ordered InP0.4Sb0.6 [Imm2, orthorhombic] by r²SCAN → a 4.449 angstrom, length of lattice vector b 22.23 angstrom, c lattice constant 6.287 angstrom, density 5.348 g cm⁻³, mean nearest-neighbour (NN) spacing 2.649 angstrom
gamma-Si3N4, +3% isotropic strain within the (111) plane by HSE06 → a 7.850 angstrom, density 3.856 g cm⁻³, mean nearest-neighbour (NN) spacing 1.828 angstrom, shortest Si–neighbor distance in the first coordination shell 1.769 angstrom, longest Si–neighbour distance in the first coordination sphere 1.909 angstrom, out-of-plane strain normal to (111) -0.644 % [measured: Si3N4 (spinel-type high-pressure modification, Fd-3m): a = 7.738 Å; unstrained Si3N4 (γ, Fd-3m): density 3.93 g/cm³ (powder, X-ray density, X-ray diffraction)]
ordered Ta0.5Nb0.5Pt [C2/m, monoclinic], +0.8% isotropic strain within the (001) plane by r²SCAN → a 9.339 angstrom, length of lattice vector b 5.622 angstrom, c lattice constant 6.829 angstrom, density 16.84 g cm⁻³, mean nearest-neighbour (NN) spacing 2.801 angstrom, shortest Pt–neighbor distance in the first coordination shell 2.796 angstrom
LaYRu2Si2 [P4mm, tetragonal] by r²SCAN → a 4.230 angstrom, c lattice constant 6.858 angstrom, density 6.579 g cm⁻³, mean nearest-neighbour (NN) spacing 2.623 angstrom
In2Ga2PAs3 [P3m1, trigonal], pressure: 6 GPa by HSE06 → a 4.005 angstrom, c lattice constant 13.32 angstrom, density 5.606 g cm⁻³, mean nearest-neighbour (NN) spacing 2.433 angstrom, shortest As–neighbor distance in the first coordination shell 2.398 angstrom, longest As–neighbour distance in the first coordination sphere 2.572 angstrom
WZnAl2 [I-4m2, tetragonal], pressure: 5 GPa by r²SCAN → a 3.668 angstrom, c lattice constant 8.370 angstrom, density 8.941 g cm⁻³, mean nearest-neighbour (NN) spacing 2.594 angstrom, shortest Zn–neighbor distance in the first coordination shell 2.594 angstrom, longest Zn–neighbour distance in the first coordination sphere 2.782 angstrom
SrOs2O6 [P-31m, trigonal], +0.5% isotropic strain within the (0001) plane by r²SCAN → a 5.331 angstrom, c lattice constant 5.092 angstrom, density 7.473 g cm⁻³, mean nearest-neighbour (NN) spacing 2.015 angstrom, shortest Os–neighbor distance in the first coordination shell 1.948 angstrom, longest Os–neighbour distance in the first coordination sphere 1.948 angstrom
BaCaGe4O10 [P1, triclinic] by r²SCAN → a 5.582 angstrom, length of lattice vector b 5.629 angstrom, c lattice constant 6.980 angstrom, density 5.403 g cm⁻³, mean nearest-neighbour (NN) spacing 1.867 angstrom
Ag2VPO6 [C2/m, monoclinic], -2% isotropic strain within the (010) plane by r²SCAN → a 12.09 angstrom, length of lattice vector b 6.313 angstrom, c lattice constant 6.206 angstrom, density 5.522 g cm⁻³, mean nearest-neighbour (NN) spacing 1.708 angstrom, shortest V–neighbor distance in the first coordination shell 1.626 angstrom [measured: Ag2VPO6 (C2/m): a = 12.431, b = 6.298, c = 6.3 Å (single crystal, single-crystal X-ray diffraction, on the paper's own axes)]
Rb2NaP [P6_3/mmc, hexagonal], +1.5% isotropic strain within the (0001) plane by HSE06 → a 5.374 angstrom, c lattice constant 11.09 angstrom, density 2.692 g cm⁻³, mean nearest-neighbour (NN) spacing 3.343 angstrom, shortest Rb–neighbor distance in the first coordination shell 3.583 angstrom, longest Rb–neighbour distance in the first coordination sphere 3.754 angstrom
scrutinyite-type SnO2, +2.4% isotropic strain within the (001) plane by r²SCAN → a 4.846 angstrom, length of lattice vector b 5.881 angstrom, c lattice constant 5.136 angstrom, density 6.840 g cm⁻³, mean nearest-neighbour (NN) spacing 2.055 angstrom, shortest O–neighbor distance in the first coordination shell 2.055 angstrom [measured: SnO2 (Pbcn): a = 4.714, b = 5.727, c = 5.214 Å (powder, X-ray diffraction, on the paper's own axes); unstrained SnO2 (cassiterite, P42/mnm): density 6.95 g/cm³ (single crystal)]
ordered Ge0.5Si0.5C [R3m, rhombohedral], pressure: 5 GPa by r²SCAN → a 3.127 angstrom, c lattice constant 16.04 angstrom, density 4.577 g cm⁻³, mean nearest-neighbour (NN) spacing 1.761 angstrom, shortest Si–neighbor distance in the first coordination shell 1.912 angstrom, longest Si–neighbour distance in the first coordination sphere 1.912 angstrom
InAl2N3 [I-4m2], at 20 GPa by r²SCAN → a 3.136 angstrom, c lattice constant 13.35 angstrom, density 5.336 g cm⁻³, mean nearest-neighbour (NN) spacing 1.887 angstrom, shortest In–neighbor distance in the first coordination shell 2.077 angstrom, longest In–neighbour distance in the first coordination sphere 2.077 angstrom
MgCd3HgTe5 [R3m, rhombohedral] by r²SCAN → a 4.631 angstrom, c lattice constant 56.56 angstrom, density 5.692 g cm⁻³, mean nearest-neighbour (NN) spacing 2.827 angstrom
Ag4Au2TaNbS8 [P-4m2, tetragonal], -2% isotropic strain within the (001) plane by HSE06 → a 8.540 angstrom, c lattice constant 5.950 angstrom, density 5.188 g cm⁻³, mean nearest-neighbour (NN) spacing 2.401 angstrom, shortest S–neighbor distance in the first coordination shell 2.327 angstrom, longest S–neighbour distance in the first coordination sphere 2.541 angstrom
ordered In0.2Ga0.8P [I-4, tetragonal] by r²SCAN → a 8.755 angstrom, c lattice constant 5.544 angstrom, density 4.287 g cm⁻³, mean nearest-neighbour (NN) spacing 2.380 angstrom